Calculated properties

Crystal & Symmetry & System & lab value & Method & Remark & Result \\
\hline
PdAgO2 & Pmmm & -1% biaxial strain in the (001) plane & - & DFT (r2SCAN) & - & a 2.968 angstrom; unit-cell edge length b 3.321 angstrom; lattice parameter c 5.474 angstrom; D_calc 7.580 g/cc; avg. NN distance rNN 2.044 angstrom; min. Pd–1NN distance 2.004 angstrom \\
KLi2P & R3m & - & - & DFT (r2SCAN) & - & a 4.332 angstrom; lattice parameter c 17.37 angstrom; D_calc 1.481 g/cc; avg. NN distance rNN 2.629 angstrom \\
PS & C2/c & - & a = 9.771, b = 9.047, c = 8.746 Å (X-ray diffraction, on the paper's own axes), density = 2.22 g/cm³ (α, 290 K, monoclinic) & HSE06+D3 & - & a 10.02 angstrom; unit-cell edge length b 9.034 angstrom; lattice parameter c 9.015 angstrom; D_calc 2.109 g/cc; avg. NN distance rNN 2.096 angstrom; cell angle beta (conventional cell) 103.4 ° \\
Au3InSnBi & R3 & - & - & DFT (r2SCAN) & - & a 6.583 angstrom; lattice parameter c 11.20 angstrom; D_calc 12.25 g/cc; avg. NN distance rNN 2.867 angstrom; min. In–1NN distance 2.863 angstrom; distance from indium to the furthest atom in its first coordination sphere 3.170 angstrom \\
27R-SiC & R3m & -0.8% biaxial strain in the (0001) plane & unstrained SiC (27R, R3m): a = 3.08, c = 68 Å, density = 3.21 g/cm³ & DFT (r2SCAN) & - & a 3.053 angstrom; lattice parameter c 68.10 angstrom; D_calc 3.269 g/cc; avg. NN distance rNN 1.873 angstrom; min. Si–1NN distance 1.872 angstrom; distance from silicon to the furthest atom in its first coordination sphere 1.892 angstrom \\
YHBrI & P63mc & at 1 GPa & - & HSE06+D3 & - & a 3.872 angstrom; lattice parameter c 14.55 angstrom; D_calc 5.216 g/cc; avg. NN distance rNN 2.610 angstrom; min. I–1NN distance 3.060 angstrom; distance from iodine to the furthest atom in its first coordination sphere 3.083 angstrom \\
InSb & - & - & a = 6.48 Å (cubic), density = 5.78 g/cm³ (cubic) & DFT (r2SCAN) & - & a 6.556 angstrom; D_calc 5.575 g/cc; avg. NN distance rNN 2.839 angstrom; mean Sb–neighbor distance (4 nearest neighbors) 2.839 angstrom \\
BeMg3SeTeS2 & Cm & +1.6% axial strain in the [010] direction & - & DFT (r2SCAN) & - & a 14.67 angstrom; unit-cell edge length b 4.151 angstrom; lattice parameter c 6.998 angstrom; D_calc 3.074 g/cc; avg. NN distance rNN 2.349 angstrom; min. Te–1NN distance 2.502 angstrom \\
Cd4Hg3S6Se & R3m & - & - & DFT (r2SCAN) & - & a 4.197 angstrom; lattice parameter c 71.93 angstrom; D_calc 6.004 g/cc; avg. NN distance rNN 2.559 angstrom; min. Cd–1NN distance 2.547 angstrom; distance from cadmium to the furthest atom in its first coordination sphere 2.557 angstrom \\
Ga5AsSb4 & I-4m2 & - & - & DFT (r2SCAN) & - & a 4.280 angstrom; lattice parameter c 30.12 angstrom; D_calc 5.481 g/cc; avg. NN distance rNN 2.606 angstrom \\
β-MoB & - & (100) biaxial strain, ε = +2.4% & MoB (Cmcm): a = 3.142, b = 8.496, c = 3.072 Å (on the paper's own axes); unstrained MoB (β, Cmcm): density = 8.4 g/cm³ & DFT (r2SCAN) & - & a 3.098 angstrom; unit-cell edge length b 8.700 angstrom; lattice parameter c 3.157 angstrom; D_calc 8.336 g/cc; avg. NN distance rNN 2.107 angstrom; min. Mo–1NN distance 2.332 angstrom \\
Al2In2PAs3 & C2/m & (001) biaxial strain, ε = +1.2% & - & DFT (PBEsol) & - & a 12.95 angstrom; unit-cell edge length b 3.852 angstrom; lattice parameter c 6.507 angstrom; D_calc 5.596 g/cc; avg. NN distance rNN 2.635 angstrom; min. As–1NN distance 2.656 angstrom \\
CaPdPtGe2 & I-4m2 & - & - & DFT (PBEsol) & - & a 4.263 angstrom; lattice parameter c 10.15 angstrom; D_calc 8.764 g/cc; avg. NN distance rNN 2.645 angstrom \\
HIrS2 & P3m1 & - & - & hybrid DFT (HSE06) & - & a 3.617 angstrom; lattice parameter c 5.718 angstrom; D_calc 6.598 g/cc; avg. NN distance rNN 1.860 angstrom \\
FeNiAs & P-62m & - & - & DFT (r2SCAN) & not the ground state & a 5.975 angstrom; lattice parameter c 3.748 angstrom; D_calc 8.146 g/cc; avg. NN distance rNN 2.361 angstrom; mean As–neighbor distance (9 nearest neighbors) 2.469 angstrom \\
ScRuRh2B & P4/mmm & - & - & DFT (r2SCAN) & - & a 4.071 angstrom; lattice parameter c 4.130 angstrom; D_calc 8.800 g/cc; avg. NN distance rNN 2.210 angstrom \\